Simulation summary

crystal  symmetry  theory  remark  result  observed
ordered Si$_{0.5}$Ge$_{0.5}$O$_{2}$  P1  DFT (PBEsol)  -  density 2.879 g/cm³; mean distance to the nearest neighbour 1.672 Å  -
CuPdNiSn  F$\bar{4}$3m  DFT (PBE)  -  density 9.759 g/cm³; mean distance to the nearest neighbour 2.677 Å; lattice constant a 6.183 Å; mean distance from the Sn site to its 8 nearest neighbours 2.677 Å  -
defect chalcopyrite ZnGa2Se4  I-4  DFT (PBE)  -  density 4.929 g/cm³; mean distance to the nearest neighbour 2.462 Å; lattice constant a 5.630 Å; lattice constant c 11.07 Å; mean distance from the Ga site to its 4 nearest neighbours 2.456 Å  density 5.21 g/cm³ (defect chalcopyrite, structure assignment uncertain), a = 5.496, c = 10.99 Å (thiogallate)
In$_{2}$AlSb$_{3}$  P$\bar{3}$m1  DFT (r2SCAN)  -  density 6.463 g/cm³; mean distance to the nearest neighbour 2.945 Å; lattice constant a 4.240 Å; lattice constant c 10.27 Å; mean distance from the Al site to its 6 nearest neighbours 2.873 Å  -
fcc Pt  -  DFT (PBEsol)  -  density 21.57 g/cm³; mean distance to the nearest neighbour 2.769 Å; lattice constant a 3.917 Å; mean distance from the Pt site to its 12 nearest neighbours 2.769 Å  density 21.4 g/cm³ (cubic), a = 3.923 Å (fcc, 298 K, X-ray diffraction)
SbAlP2  R3m  DFT (PBE)  -  density 3.263 g/cm³; mean distance to the nearest neighbour 2.440 Å; lattice constant a 3.881 Å; lattice constant c 24.66 Å; mean distance from the Sb site to its 4 nearest neighbours 2.911 Å  -
Cu$_{3}$Si$_{4}$O$_{12}$  Im$\bar{3}$  DFT (r2SCAN)  -  density 5.149 g/cm³; mean distance to the nearest neighbour 1.805 Å; lattice constant a 6.835 Å; mean distance from the Si site to its 6 nearest neighbours 1.792 Å  -
InB$_{3}$Sb$_{4}$  R3m  DFT (LDA)  -  density 6.324 g/cm³; mean distance to the nearest neighbour 2.321 Å; lattice constant a 3.586 Å; lattice constant c 44.88 Å; mean distance from the B site to its 4 nearest neighbours 2.223 Å  -
AgCuAl$_{2}$  Pmmm  DFT (PBEsol)  -  density 6.391 g/cm³; mean distance to the nearest neighbour 2.631 Å; lattice constant a 2.771 Å; lattice constant b 3.168 Å; lattice constant c 6.671 Å; mean distance from the Al site to its 11 nearest neighbours 2.732 Å  -
VMnB8  P2/m  DFT (PBE)  -  density 4.277 g/cm³; mean distance to the nearest neighbour 1.805 Å; lattice constant a 4.740 Å; lattice constant b 2.877 Å; lattice constant c 5.477 Å; β of the conventional cell 90.07 °  -
SnCdO2  P4mm  PBE+D3(BJ)  -  density 6.415 g/cm³; mean distance to the nearest neighbour 2.221 Å; lattice constant a 3.968 Å; lattice constant c 4.326 Å; mean distance from the Cd site to its 4 nearest neighbours 2.243 Å  -
CdHfCl6  R-3m  rev-vdW-DF2  -  density 3.035 g/cm³; mean distance to the nearest neighbour 2.486 Å; lattice constant c 6.552 Å; mean distance from the Hf site to its 6 nearest neighbours 2.460 Å  -
Al$_{3}$Cu$_{2}$  P$\bar{3}$m1  DFT (PBEsol)  -  density 4.758 g/cm³; mean distance to the nearest neighbour 2.458 Å; lattice constant a 4.100 Å; lattice constant c 4.988 Å; mean distance from the Cu site to its 11 nearest neighbours 2.606 Å  a = 4.106, c = 5.094 Å (τ3)
Y$_{3}$AlN$_{4}$  Pm  DFT (r2SCAN)  -  density 4.633 g/cm³; mean distance to the nearest neighbour 2.087 Å; lattice constant a 5.090 Å; lattice constant b 3.725 Å; lattice constant c 6.611 Å; β of the conventional cell 90.04 °  -
hexagonal WO$_{3}$  P6/mmm  DFT (PBE)  -  density 6.309 g/cm³; mean distance to the nearest neighbour 1.913 Å; lattice constant a 7.436 Å; lattice constant c 3.823 Å; shortest distance from W to another atom 1.911 Å  a = 7.298, c = 3.899 Å (diffraction); WO3 (P21/c): density 7.16 g/cm³ (crystalline, approximate)
bct In  -  DFT (PBEsol)  -  density 7.551 g/cm³; mean distance to the nearest neighbour 3.266 Å  density 7.31 g/cm³ (distorted ccp)
bcc Rb  -  DFT (PBEsol)  -  density 1.640 g/cm³; mean distance to the nearest neighbour 4.826 Å; lattice constant a 5.573 Å; mean distance from the Rb site to its 8 nearest neighbours 4.826 Å  density 1.53 g/cm³ (cubic), a = 5.63 Å (bcc)
La$_{2}$MnAlO$_{6}$  P4/mmm  DFT (PBE)  -  density 6.602 g/cm³; mean distance to the nearest neighbour 2.073 Å; lattice constant a 3.866 Å; lattice constant c 7.671 Å; mean distance from the Mn site to its 6 nearest neighbours 1.942 Å  -
LiInO$_{2}$  R$\bar{3}$m  DFT (PBEsol)  -  density 5.866 g/cm³; mean distance to the nearest neighbour 2.205 Å; lattice constant a 3.175 Å; lattice constant c 14.95 Å; mean distance from the In site to its 6 nearest neighbours 2.194 Å  -
LaFeZn$_{2}$  P4/mmm  DFT (PBEsol)  not the ground state  density 7.650 g/cm³; mean distance to the nearest neighbour 2.681 Å; lattice constant a 3.190 Å; lattice constant c 6.944 Å; mean distance from the Fe site to its 8 nearest neighbours 2.576 Å  -
NiO  P4$_{2}$/mmc  DFT (PBEsol)  -  density 6.475 g/cm³; mean distance to the nearest neighbour 1.862 Å; lattice constant a 2.782 Å; lattice constant c 4.952 Å; mean distance from the Ni site to its 4 nearest neighbours 1.862 Å  NiO (Fm-3m): density 6.8 g/cm³ (crystallised)
rutile HfO$_{2}$  -  DFT (PBEsol)  doubtful  density 9.286 g/cm³  HfO2 (phase not stated): density 10.2 g/cm³
Au$_{2}$Co$_{7}$Sn$_{3}$  P3m1  DFT (PBEsol)  -  density 11.41 g/cm³; mean distance to the nearest neighbour 2.514 Å; lattice constant a 4.162 Å  -
lithium niobate-type ZnGeO$_{3}$  -  DFT (PBEsol)  -  density 6.452 g/cm³; mean distance to the nearest neighbour 1.899 Å; lattice constant a 5.034 Å; lattice constant c 13.09 Å; mean distance from the Ge site to its 6 nearest neighbours 1.921 Å  -
wurtzite GaSb  -  DFT (PBE)  -  density 5.295 g/cm³; mean distance to the nearest neighbour 2.689 Å; lattice constant a 4.382 Å; lattice constant c 7.224 Å; mean distance from the Sb site to its 4 nearest neighbours 2.692 Å  GaSb (F-43m): density 5.6137 g/cm³ (single crystal, 298 K)
AlBP2  P3m1  rVV10  -  density 2.681 g/cm³; mean distance to the nearest neighbour 2.126 Å; lattice constant a 3.410 Å; lattice constant c 12.27 Å; mean distance from the P site to its 3 nearest neighbours 2.152 Å  -
NbSiO$_{4}$  Cmmm  DFT (PBE)  -  density 5.181 g/cm³; mean distance to the nearest neighbour 1.840 Å; lattice constant a 6.472 Å; lattice constant b 6.579 Å; lattice constant c 2.785 Å; mean distance from the Si site to its 6 nearest neighbours 1.812 Å  -
ZrS$_{2}$  Fm$\bar{3}$m  DFT (PBE)  -  density 4.202 g/cm³; mean distance to the nearest neighbour 2.711 Å; lattice constant a 6.262 Å; mean distance from the S site to its 4 nearest neighbours 2.711 Å  ZrS2 (hexagonal, P-3m1): density 3.87 g/cm³
ordered VS$_{1.75}$Se$_{0.25}$  R3m  DFT (PBE)  -  density 3.885 g/cm³; mean distance to the nearest neighbour 2.336 Å; lattice constant a 6.837 Å; lattice constant c 16.07 Å; mean distance from the V site to its 6 nearest neighbours 2.388 Å  -
ordered MgGe$_{0.5}$Si$_{0.5}$O$_{3}$  R3  DFT (r2SCAN)  -  density 4.417 g/cm³; mean distance to the nearest neighbour 1.847 Å; lattice constant a 4.842 Å; lattice constant c 13.62 Å; mean distance from the Mg site to its 3 nearest neighbours 2.007 Å  -
ordered Hf$_{0.25}$Zr$_{0.25}$Ti$_{0.5}$Te$_{2}$  P2/m  r²SCAN+D3(BJ)  -  density 6.687 g/cm³; mean distance to the nearest neighbour 2.822 Å; lattice constant a 6.708 Å; lattice constant b 3.881 Å; lattice constant c 13.22 Å; β of the conventional cell 90.04 °  -
ordered Sc$_{0.875}$Ga$_{0.125}$N  P2/m  DFT (PBE)  -  density 4.542 g/cm³; mean distance to the nearest neighbour 2.231 Å; lattice constant a 5.518 Å; lattice constant b 3.175 Å; lattice constant c 10.50 Å; β of the conventional cell 99.48 °  -